Computed values

Crystal, Space group, System, Theory, Calculated smallest direct gap [eV], measured
InGaSb2, Pmc21, "(110) surface, 11.6 Å film", HISS, 1.381, "bulk Ga0.5In0.5Sb (alloy, F-43m): band gap 0.43 eV"
Na2ZnSiSe4, I-4, "(100) surface, 6.7 Å film", LDA, 2.318, -
ordered Cd0.25Zn0.75S (11-20) surface, No. 160, 5.8 Å thick layer, HISS, 3.839, "Cd0.25Zn0.75S (alloy, P63mc): band gap 3.2 eV (film, optical absorption)"
ZnMg2O3 (001) surface, No. 129, 12.7 Å thick layer, HSE12s, 4.490, -
PbClBr, No. 62, -, HSE06, 4.450, -
Cu2Ac2O5 (110) surface, No. 12, 7.8 Å thick layer, HISS, 2.381, -
CsNaCd2Sb2, P-3m1, "(11-20) surface, 9.7 Å film", r²SCAN, 0.929, -
Al2B4N5P, No. 146, -, GW (G0W0 from r2SCAN), 2.912, -
ordered K0.5Li0.5CuCl2, No. 23, -, HISS, 5.308, -
InBi, P63mc, "(11-20) surface, 7.1 Å film", HSE06, 1.100, -
ordered PbS0.4Se0.2Te0.4 (010) surface, No. 44, 9.3 Å thick layer, PBEsol, 0.755, -
ordered Mg0.25Cd0.75S0.25Te0.75 (11-20) surface, No. 156, 8.9 Å thick layer, N12-SX, 2.605, -